Within r²SCAN, Ga1 Li2 Rh1 [F-43m, cubic] is found to have a theoretical density of 5.902 g cm⁻³, an average distance from each atom to its closest neighbor of 2.573 Å, a unit-cell edge length a of 5.943 Å and an avg. NN distance at the Rh site (8 neighbors) of 2.573 Å. As measured, Ga1 Li2 Rh1 (F-43m) has a = 6.032 Å (diffraction).

Al2 Ga1 P3 [P63mc, hexagonal] was studied in r²SCAN, where its theoretical density equals 2.928 g cm⁻³, its average distance from each atom to its closest neighbor equals 2.366 Å, its unit-cell edge length a equals 3.859 Å, its c-axis length equals 19.05 Å and its avg. NN distance at the P site (4 neighbors) equals 2.369 Å.

Cd1 S5 Zn4 [I-4m2, tetragonal] was studied in r²SCAN, where its theoretical density equals 4.300 g cm⁻³, its average distance from each atom to its closest neighbor equals 2.358 Å, its unit-cell edge length a equals 3.864 Å, its c-axis length equals 27.63 Å and its avg. NN distance at the Zn site (4 neighbors) equals 2.342 Å.

Cd1 Ga4 S1 Sb4 [R3m, rhombohedral] was studied in r²SCAN, where its theoretical density equals 5.360 g cm⁻³, its average distance from each atom to its closest neighbor equals 2.578 Å, its unit-cell edge length a equals 4.311 Å, its c-axis length equals 52.57 Å and its avg. NN distance at the S site (4 neighbors) equals 2.566 Å.

Within r²SCAN, TaZnGe2 [P4/mmm] is found to have a theoretical density of 9.934 g cm⁻³, an average distance from each atom to its closest neighbor of 2.786 Å, a unit-cell edge length a of 4.777 Å, a c-axis length of 2.869 Å and an avg. NN distance at the Ge site (12 neighbors) of 2.898 Å.

ScAu2Si2 [I4/mmm] was studied in r²SCAN, where its theoretical density equals 9.363 g cm⁻³, its average distance from each atom to its closest neighbor equals 2.533 Å, its unit-cell edge length a equals 4.154 Å, its c-axis length equals 10.18 Å and its avg. NN distance at the Au site (4 neighbors) equals 2.518 Å.

Cd1 Mg2 S3 [Cc, monoclinic] was studied in r²SCAN, where its theoretical density equals 3.026 g cm⁻³, its average distance from each atom to its closest neighbor equals 2.464 Å, its unit-cell edge length a equals 7.016 Å, its b-axis length equals 12.16 Å, its c-axis length equals 7.021 Å and its angle β between the conventional lattice vectors a and c equals 109.5 °.

Co4Hf3V [Im-3m] was studied in r²SCAN, where its theoretical density equals 11.41 g cm⁻³, its average distance from each atom to its closest neighbor equals 2.689 Å, its unit-cell edge length a equals 6.209 Å, its V–neighbour distance averaged over the 8 closest atoms equals 2.689 Å and its Hf–neighbour distance averaged over the 8 closest atoms equals 2.689 Å.

Ca1 Pt3 Zr2 [P4/mmm, tetragonal] was studied in r²SCAN, where its theoretical density equals 11.14 g cm⁻³, its average distance from each atom to its closest neighbor equals 2.867 Å, its unit-cell edge length a equals 3.407 Å, its c-axis length equals 10.37 Å and its avg. NN distance at the Zr site (8 neighbors) equals 2.845 Å.

Al4 Ni1 [R-3m, rhombohedral] was studied in r²SCAN, where its theoretical density equals 3.824 g cm⁻³, its average distance from each atom to its closest neighbor equals 2.589 Å, its unit-cell edge length a equals 2.788 Å, its c-axis length equals 32.25 Å and its avg. NN distance at the Ni site (12 neighbors) equals 2.622 Å.

Within r²SCAN, CaHN [I4mm] is found to have a theoretical density of 2.607 g cm⁻³, an average distance from each atom to its closest neighbor of 1.451 Å, a unit-cell edge length a of 3.522 Å, a c-axis length of 5.658 Å and an avg. NN distance at the Ca site (10 neighbors) of 2.498 Å.

Within r²SCAN, Ag1 Rh1 Sr2 [P4/mmm, tetragonal] is found to have a theoretical density of 6.118 g cm⁻³, an average distance from each atom to its closest neighbor of 3.186 Å, a unit-cell edge length a of 3.647 Å, a c-axis length of 7.875 Å and an avg. NN distance at the Rh site (8 neighbors) of 3.123 Å.